* pyrochlore Bi2Sn2O7 (space group Fd-3m): PBEsol heat of formation -1.55 eV/atom
* Mg4CBr4 (space group I4/mmm), at 6 GPa: PBE+D3 electron effective mass m* 0.16 m_e
* CrFeCuGa (space group #99), under an applied pressure of 8 GPa: PBE DOS near E_F (about ±0.4 eV) 0.801 states/eV per atom, maximum local spin moment 2.932 μ_B
* La2ScAlO6 (space group P4/mmm), at 7.5 GPa: r2SCAN theoretical E_gap 3.42 eV
* strontium aluminum niobate (Sr2AlNbO6) (space group #123): LDA (remark: doubtful) electron effective mass m* 0.39 m_e
* NbTiV2O8 (space group #6): WC atomic volume 10.5 Å^3/atom
* titanium(IV) oxide (TiO2) (space group #137): BLYP atomic volume 10.6 Å^3/atom; vs observed: TiO2 (P42/mnm): volume = 10.41 Å³/atom (diffraction)
* SnSiO4 (space group Cmmm), +1% biaxial strain in the (010) plane, other dimensions held: HSE06@PBE theoretical E_gap 3.74 eV
* TaVS5 (space group #107): PBE DOS near E_F (about ±0.2 eV) 0.571 states/eV per atom
* WMo2Al (space group #40), -1.2% uniaxial strain parallel to [001]: PBEsol DOS near E_F (about ±0.2 eV) 0.436 states/eV per atom, total energy per atom referenced to zero strain 2.217 meV/atom, uniaxial normal stress (compression negative) -3.915 GPa
* TaNbN2 (space group #187): PBE atomic volume 10.9 Å^3/atom
* In3AlP4 (space group #215): GW (G0W0@PBEsol) theoretical E_gap 1.73 eV; vs observed: In3AlP4 (alloy, P63mc): band gap = 2.05 eV (nanostructure, 300 K, cathodoluminescence)